Simulation summary

Li2Cu6Ti3GeO12 (P-1, No. 2) / r2SCAN+U / ΔH_f -2.0 eV per atom
WMoS4 (Pmma, No. 51) / r2SCAN+rVV10 / ΔH_f -1.0 eV per atom
L21 Co2HfSn / r²SCAN / magnetic moment 0.5 Bohr magnetons per atom [measured: saturation moment per atom 0.5025 μB (polycrystal, SQUID magnetometry)]
Fe4B6O13 (I-42m, No. 121) / r2SCAN+U, with HSE06's ε∞ / static ε_r 8
Mg2PdAgGeSb (Pmm2) / r2SCAN+rVV10 / atomic volume 20 Å³ per atom
Sc2TcAl (Fm-3m, No. 225) / r2SCAN+rVV10 / rigidity modulus 50 GPa / Young's modulus E 132 GPa
TiWO4 (P21/c, No. 14), (011) face / r2SCAN+rVV10 / surface energy 1.4 J m⁻²
InSnS2 (R-3m, No. 166) / GGA-PBEsol / atomic volume 23 Å³ per atom
chalcopyrite lithium indium ditelluride, (101) face / r²SCAN / surface energy 0.3 J m⁻²
TmZrPtAgSn2 (R3m) / r2SCAN+rVV10 / energy above the convex hull of competing phases 55 meV per atom
Te8S (C2, No. 5), temperature: 300, bands: hse06, carriers: electrons, doping: 19 / phonons at Γ and the response to a field (r2SCAN+rVV10) / static dielectric constant used in AMSET 33.2 / effective polar-optical-phonon (POP) energy 13 meV
FeNi2 (Immm, No. 71) / r²SCAN / atomic volume 11 Å³ per atom
strontium metasilicate (Pm-3m, No. 221) / r²SCAN / ΔH_f -3.0 eV per atom [measured: SrSiO3 (C2/c): formation enthalpy -1633.9 kJ/mol (298 K)]
La2Cd17 (R-3m, No. 166) / r²SCAN / density ρ 8.39 g/cc / energy above the convex hull of competing phases 3 meV per atom / E_coh 1.60 eV per atom / density of states at the Fermi energy 0.28 per eV per atom
Li2Ag4PbBr8 (P-3m1, No. 164) / r2SCAN+rVV10 / atomic volume 25 Å³ per atom
Ni3Be2Zn (P4/mmm, No. 123) / r²SCAN / density ρ 7.45 g/cc / energy above the convex hull of competing phases 3 meV per atom / E_coh 4.23 eV per atom / density of states at the Fermi energy 0.25 per eV per atom
Fe3Pd (Fm-3m, No. 225), (110) face / r²SCAN / surface energy 2.0 J m⁻²
indium sesquiselenide (P21, No. 4) / r2SCAN+rVV10 / rigidity modulus 15 GPa / Young's modulus E 40 GPa
PbVO3 (P21/m, No. 11) / r2SCAN+U / ΔH_f -2.1 eV per atom
AgCrS2 (R3m), (11-20) surface / r²SCAN / surface energy 0.8 J m⁻²
MgTi2N3 (P-3m1, No. 164) / r²SCAN / incompressibility 240 GPa
Li2CuO3 (C2/m, No. 12) / r²SCAN / density ρ 4.18 g/cc / energy above the convex hull of competing phases 70 meV per atom / E_coh 3.90 eV per atom / density of states at the Fermi energy 0.21 per eV per atom
tungstia (P63, No. 173), temperature: 300 / HSE / lattice thermal conductivity along the c axis at 300 K (BTE, HSE06) 10.21 W/(m K)
NaBaBi (P-62m, No. 189) / r2SCAN+rVV10 / ΔH_f -1.0 eV per atom